Simulation summary

CrGe2 in P6_222
functional: r2SCAN
mean atomic volume: 13.6 Å^3/atom

AgIr2Cu in P4/mmm
functional: r2SCAN+rVV10
mean atomic volume: 14.3 Å^3/atom

Ti6O in P-31m, +2% strain applied along the [11-20] axis
functional: LDA
mean atomic volume: 14.5 Å^3/atom
observed: unstrained Ti6O (P-31m): volume = 15.43 Å³/atom (diffraction)

SnCo3Ge2 in P6/mmm
functional: r2SCAN
mean atomic volume: 14.3 Å^3/atom

Y2AgSn in Fm-3m
functional: PET-OMAD-S (machine-learned potential)
mean atomic volume: 24.2 Å^3/atom

Cd2Zn2S3Te in R3m, -2% (0001) biaxial strain
functional: r2SCAN
mean atomic volume: 23.8 Å^3/atom

YNiBi in P6_3/mmc
functional: HSE06
mean atomic volume: 22.0 Å^3/atom

Y3Zn2CdIn6 in C2/m, +1% uniaxial strain along [010]
functional: SOGGA11
mean atomic volume: 24.6 Å^3/atom

BaZnO2 (barium zinc oxide) in P3_121, -1.2% strain applied along the [0001] axis
functional: PBEsol
mean atomic volume: 16.4 Å^3/atom
observed: unstrained BaZnO2 (P3121): volume = 17.00 Å³/atom (diffraction)

TiCu4Al in F-43m
functional: PET-MAD-S 1.6 (machine-learned potential)
mean atomic volume: 13.0 Å^3/atom

YBO3 in P21/m
functional: PBEsol
mean atomic volume: 11.0 Å^3/atom
observed: YBO3 (Cmcm): volume = 10.89 Å³/atom (diffraction)

Ruddlesden–Popper Sr3Ti2O7 in I4/mmm, -1.6% (001) biaxial strain
functional: MACE-MPA-0 (machine-learned potential)
mean atomic volume: 13.0 Å^3/atom
observed: unstrained Sr3Ti2O7 (I4/mmm): volume = 12.92 Å³/atom (diffraction)

BeCdHgSe3 in Cm
functional: r2SCAN
mean atomic volume: 24.5 Å^3/atom

V10InGa in C2/m
functional: HSE06
mean atomic volume: 13.8 Å^3/atom

TaSnSe2 in P-6m2
functional: HISS
mean atomic volume: 23.1 Å^3/atom

LaMo2Si2C in P4/mmm
functional: PBEsol
mean atomic volume: 16.0 Å^3/atom